Computed values

At the DFT-HSE06 level, bismuth(III) sulfide (P21/m) (remark: doubtful: it relaxed to a cell whose proportions differ from the given one's by over 8%) shows a theoretical lowest direct bandgap of 2.162 eV. As measured, Bi2S3 (Pnma) has a smallest direct gap of 1.7 eV (electrodeposited film).
According to WC, TiHf2SiO8 (I-4m2) (at 3 GPa) has a theoretical lowest direct bandgap of 3.760 eV.
According to DFT-HSE06, strontium aluminate (C2) (+1.5% biaxial strain in the (010) plane, other dimensions held) has a theoretical lowest direct bandgap of 5.865 eV. In experiments on unstrained SrAl2O4 (P21), the optical gap is 6.5 eV (onset of fundamental absorption in VUV spectra).
At the TPSSh level, HgCu2SiSeS2Te (Cm) (-0.5% uniaxial strain along [100]) shows a theoretical lowest direct bandgap of 1.032 eV.
At the DD-r2SCANH level, α-tetrafluoromethane (at 4 GPa) shows a theoretical lowest direct bandgap of 17.51 eV.
At the AM05 level, AgScSe2 (I-42d) shows a theoretical lowest direct bandgap of 1.942 eV.
According to DFT-HSE06, CsPbBr3 (I4/mcm) (+0.8% biaxial strain in the (110) plane) has a theoretical lowest direct bandgap of 2.515 eV.
At the RS-DDH level, Ag2B2TeS2Se (C2) (+3.6% biaxial strain in the (001) plane) shows a theoretical lowest direct bandgap of 2.201 eV.
According to AM05, PbHg3S3Te (Pmn21) has a theoretical lowest direct bandgap of 0.711 eV.
According to DFT (LDA), SiSSe (I212121) has a theoretical lowest direct bandgap of 2.323 eV.
According to DSH, KYS2 (P-3m1) has a theoretical lowest direct bandgap of 4.849 eV.
According to optPBE-vdW, RbMgInBr6 (P312) (on the lattice of RbCdInBr6) has a theoretical lowest direct bandgap of 2.486 eV.